DFT results

Mg<sub>3</sub>Al<sub>2</sub>S<sub>6</sub> (magnesium aluminum sulfide) (R3) (fixed Mg<sub>3</sub>Al<sub>2</sub>Se<sub>6</sub> cell) was studied in hybrid DFT (HSE06), where its calculated smallest valence-to-conduction band gap at the same k-point equals 3.485 eV, its G<sub>VRH</sub> equals 21.84 GPa, its Hill Young's modulus E<sub>H</sub> equals 51.93 GPa, its second-order elastic constant C<sub>11</sub> equals 59.34 GPa, its second-order elastic constant C<sub>12</sub> equals 14.61 GPa and its second-order elastic constant C<sub>13</sub> equals 10.13 GPa. Mg5HgS4Se2 (P3m1) was studied in MGGAC, where its calculated smallest valence-to-conduction band gap at the same k-point equals 2.273 eV. Rb<sub>2</sub>CdPbTe<sub>4</sub> (rubidium cadmium lead telluride) (I-42m) (fixed Rb<sub>2</sub>CdGeTe<sub>4</sub> cell) was studied in hybrid DFT (HSE06), where its calculated smallest valence-to-conduction band gap at the same k-point equals 1.181 eV. CS<sub>2</sub> (Cmce) (-2.4% biaxial (001) strain at constant perpendicular cell length) was studied in HSE06+D3, where its calculated smallest valence-to-conduction band gap at the same k-point equals 4.184 eV and its median energy of optical excitations equals 5.283 eV. Within HSEsol, Pb5S2SeTe2 (I4mm) (remark: doubtful: the cells may differ in a second way, such as a distortion that only some of them made, so their differences needn't come from the stated change) is found to have a calculated smallest valence-to-conduction band gap at the same k-point of 0.942 eV. Within PBEsol+D3(BJ), C<sub>24</sub>H<sub>15</sub>BiF<sub>6</sub>O<sub>8</sub>S<sub>8</sub> (P-1) is found to have a calculated smallest valence-to-conduction band gap at the same k-point of 0.382 eV. Within GW (G0W0 from HSE06), YSc<sub>4</sub>InN<sub>6</sub> (yttrium scandium indium nitride) (P3m1) is found to have a calculated smallest valence-to-conduction band gap at the same k-point of 2.338 eV. LaYO<sub>3</sub> (lanthanum yttrium oxide) (P-6m2) (+1.6% biaxial (0001) strain at constant perpendicular cell length) was studied in hybrid DFT (HSE06), where its calculated smallest valence-to-conduction band gap at the same k-point equals 3.512 eV, its directionally averaged hole effective mass (harmonic mean) equals 1.593 m₀, its elastic strain energy equals 6.968 meV per atom and its average in-plane normal stress (+ tensile, − compressive) equals 3.553 GPa. Within GW (G0W0 from HSE06), MgBeZn4S6 (Cm) (+2% uniaxial strain along [100]) is found to have a calculated smallest valence-to-conduction band gap at the same k-point of 4.428 eV. Cs<sub>2</sub>SeS<sub>2</sub> (Cmc2<sub>1</sub>) (-2% [001] uniaxial strain) was studied in hybrid DFT (HSE06), where its calculated smallest valence-to-conduction band gap at the same k-point equals 2.244 eV and its directionally averaged hole effective mass (harmonic mean) equals 3.774 m₀. Ge4RuP4 (P1) (-1.5% uniaxial strain along [100]) was studied in WC, where its calculated smallest valence-to-conduction band gap at the same k-point equals 1.153 eV. C<sub>6</sub>H<sub>22</sub>Br<sub>4</sub>N<sub>2</sub>Sn (P-1) was studied in HSE06+D3(BJ), where its calculated smallest valence-to-conduction band gap at the same k-point equals 5.202 eV. Within hybrid DFT (HSE06), In<sub>3</sub>Ga<sub>2</sub>As<sub>3</sub>Sb<sub>2</sub> (Imm2) (-1.5% [010] uniaxial strain) is found to have a calculated smallest valence-to-conduction band gap at the same k-point of 0.281 eV. Within evGW0@r2SCAN, Na<sub>2</sub>MnSiSe<sub>4</sub> (P-4) is found to have a calculated smallest valence-to-conduction band gap at the same k-point of 3.347 eV. Within DFT-PBEsol, MgAg2SiS2Se2 (C2) is found to have a calculated smallest valence-to-conduction band gap at the same k-point of 1.111 eV. Within hybrid DFT (HSE06), SnS (tin sulfide) (P6<sub>3</sub>mc) (at 1.5 gigapascals) is found to have a calculated smallest valence-to-conduction band gap at the same k-point of 0.898 eV. In the lab, SnS (alpha-SnS, orthorhombic Pnma) at ambient pressure shows a smallest direct gap of 1.3 eV (single crystal, 300 K, spectroscopic ellipsometry). RaCaScSbO<sub>6</sub> (F-43m) was studied in hybrid DFT (HSE06), where its calculated smallest valence-to-conduction band gap at the same k-point equals 5.387 eV. scheelite-type LuVO4 (I41/a) (+3% uniaxial strain along [110]) was studied in TASK, where its calculated smallest valence-to-conduction band gap at the same k-point equals 3.127 eV. Experiment gives unstrained LuVO4 (I41/amd) a band gap of 3.76 eV (optical absorption). LiCuBi<sub>2</sub>O<sub>2</sub>S<sub>2</sub> (P-4m2) was studied in N12-SX, where its calculated smallest valence-to-conduction band gap at the same k-point equals 1.799 eV and its median energy of optical excitations equals 5.846 eV. Within DFT (r2SCAN), Pb3HgTe4 (P1) is found to have a calculated smallest valence-to-conduction band gap at the same k-point of 0.940 eV. Within hybrid DFT (HSE06), Li<sub>2</sub>C<sub>2</sub>N<sub>2</sub>SeS (Pm) is found to have a calculated smallest valence-to-conduction band gap at the same k-point of 5.269 eV and a directionally averaged hole effective mass (harmonic mean) of 1.241 m₀. SnSi<sub>5</sub> (tin silicide) (P2/c) was studied in TPSS, where its calculated smallest valence-to-conduction band gap at the same k-point equals 0.304 eV. RbLiWO<sub>4</sub> (rubidium lithium tungsten oxide) (P6<sub>3</sub>) (fixed RbLiCrO<sub>4</sub> cell) was studied in B1WC, where its calculated smallest valence-to-conduction band gap at the same k-point equals 6.489 eV. MgAgAlSe3 (Cm) was studied in r2SCANh, where its calculated smallest valence-to-conduction band gap at the same k-point equals 2.002 eV. Zn2OS (Pmmn) was studied in hybrid DFT (HSE06), where its calculated smallest valence-to-conduction band gap at the same k-point equals 2.677 eV. Within hybrid DFT (HSE06), SrSn2Se3 (Immm) (+2.4% uniaxial strain along [010]) is found to have a calculated smallest valence-to-conduction band gap at the same k-point of 1.205 eV, an elastic strain energy of 5.128 meV per atom and a σ<sub>uniaxial</sub> (tensile > 0) of 2.453 GPa. Within GW (G0W0 from r2SCAN), C<sub>14</sub>H<sub>4</sub>S<sub>12</sub> (P2<sub>1</sub>) (-0.8% [100] uniaxial strain) is found to have a calculated smallest valence-to-conduction band gap at the same k-point of 2.984 eV. Within hybrid DFT (HSE06), Si5Ge4Sn (Imm2) (+2.4% uniaxial strain along [001], other dimensions held) is found to have a calculated smallest valence-to-conduction band gap at the same k-point of 0.771 eV, an elastic strain energy of 5.372 meV per atom and a σ<sub>uniaxial</sub> (tensile > 0) of 3.311 GPa. Within CAM-B3LYP, InLiO<sub>2</sub> (indium lithium oxide) (P6<sub>3</sub>/mmc) is found to have a calculated smallest valence-to-conduction band gap at the same k-point of 6.385 eV. delafossite LaCuO<sub>2</sub> (-1.6% isotropic strain within the (10-10) plane) was studied in DD-r2SCANH+SOC, where its calculated smallest valence-to-conduction band gap at the same k-point equals 4.430 eV. orthorhombic CH3PbNO (Pnma) was studied in r2SCAN+D3(BJ), where its calculated smallest valence-to-conduction band gap at the same k-point equals 3.807 eV. Al<sub>2</sub>InGa<sub>5</sub>As<sub>7</sub>Sb (Pm) (ε = +1% along [001], all other strain components zero) was studied in hybrid DFT (HSE06) (remark: doubtful: the result may owe much to the strain of another method's geometry), where its calculated smallest valence-to-conduction band gap at the same k-point equals 0.284 eV.